| Crystal | Symmetry | Case | Method | Remark | Result | experimental value |
|---|---|---|---|---|---|---|
| Ba1 F6 Ni1 | R$\bar{3}$m | - | HSE | - | computed band gap 4.2 eV | - |
| Ca1 Sn2 | P$\bar{3}$m1 | +1.5% [11$\bar{2}$0] uniaxial strain | DFT-LDA | - | lowest optical phonon at the zone centre (negative if imaginary) 137.2 cm⁻¹ | - |
| H1 N1 Sr2 | R3m | - | r²SCAN | - | volume 20 Å³ per atom | - |
| F4 Sb1 Tl1 | C2 | (001) plane strained biaxially by +1% | GGA-PBEsol | doubtful: it relaxed to a cell whose proportions differ from the given one's by over 8% | volume 20 Å³ per atom | unstrained F4 Sb1 Tl1 (P21/c): volume = 18.04 Å³/atom (diffraction) |